Computed values

WAl15C8 (tungsten aluminum carbide) (P3m1, No. 156) / r²SCAN / density 3.61 g/cm³ / energy above competing phases 277 meV/atom / cohesive energy 5.06 eV/atom / states at Fermi level 0.17 per eV per atom
TiPbTeO6 (P-31c, No. 163) / r²SCAN / electronic permittivity by r2SCAN 4.67
Sb7PF40 (P-1, No. 2) / rev-vdW-DF2 / magnetic moment 0.00 μB per atom
Hg3BeS4 (mercury beryllium sulfide) (I-42m, No. 121) / the study of doping limits (r²SCAN, against HSE06's band edges) / n-type doping limit below the conduction-band bottom -0.30 eV / p-type doping limit above the valence-band top 0.17 eV / higher doping limit 0.17 eV
Fe-Co compound Fe2Co (Cmcm, No. 63) / r²SCAN / formation energy -0.17 eV per atom
V5GeSi2 (I4/mcm), (213) surface / r²SCAN / surface energy 2.32 J/m²
chalcopyrite InGaP2 (I-42d), (103) surface / r²SCAN / surface energy 0.97 J/m²
Sr4Ca3Co4GeP8O32 (P1, No. 1) / r²SCAN+U / volume 12.5 Å³ per atom
Nb-Fe-Al compound NbFe3Al2 (C2/m, No. 12) / r²SCAN / bulk modulus 122 GPa
Ti8N (P-3m1) / r²SCAN / volume 15.8 Å³ per atom
MoCaSrBaO6 (F-43m, No. 216) / HSE / theoretical least direct gap 3.50 eV / theoretical band gap with spin-orbit coupling 3.43 eV
Mn2CoB2 (manganese cobalt boride) (P4/mbm, No. 127) / r²SCAN / volume 9.1 Å³ per atom
Ta-W-Sn compound Ta2WSn (P4_2/mmc, No. 131) / r²SCAN / magnetic moment 0.00 μB per atom
CaFe2O4-type strontium yttrium oxide / an estimate of Ce³⁺'s light (r²SCAN+U ΔSCF and a learned potential's force constants, scaled to measurement) / estimated energy of Ce³⁺'s 5d-4f emission 2.23 eV
Hf2B3 (Cmcm), interstitial C / r²SCAN / binding energy of one added C atom -0.03 eV / volume that one added C atom takes up 8.2 Å³ / change of the cell's net moment with one C atom added 0.00 μB
Hf-Ti-Al compound HfTiAl (P6_3/mmc, No. 194) / GGA-PBEsol / volume 17.8 Å³ per atom
rock-salt ScN (Fm-3m) / HSE / theoretical least direct gap 2.00 eV; vs measured: smallest direct gap = 2.1 eV (rock-salt)
Cu3AlS4 (copper aluminum sulfide) (P-43m, No. 215) / HSE / theoretical band gap 0.00 eV
Cs2NaSb (P63/mmc) / r²SCAN+rVV10 / theoretical least direct gap 0.84 eV / theoretical band gap with spin-orbit coupling 0.69 eV
dysprosium monosulfide (DyS) (Fm-3m, No. 225), (100)-oriented surface / r²SCAN / adsorption energy of whole H2 in r2SCAN -0.13 eV
W5Si3 (I4/mcm) / r²SCAN / elongation of the equilibrium shape 1 / flatness of the equilibrium shape 1.07 / share of the equilibrium shape on its main form of face 33.2 % / mean surface energy of the equilibrium shape 2.40 J/m² / formation energy of a 5 nm particle 0.109 eV per atom / sphericity of the equilibrium shape 0.96
AgIr2S4 (silver iridium sulfide) (Fd-3m, No. 227), neutral Ir vacancy defect (VIr), Ir-rich / r²SCAN / formation energy 2.95 eV
La-Ni compound LaNi (Cmcm, No. 63) / r²SCAN / magnetic moment 0.00 μB per atom
TaWSi (tantalum tungsten silicide) (Pnma, No. 62), (210)-oriented surface / the study of adsorption in HSE06 (starting from r²SCAN's structures) / adsorption energy of H by HSE06 -0.96 eV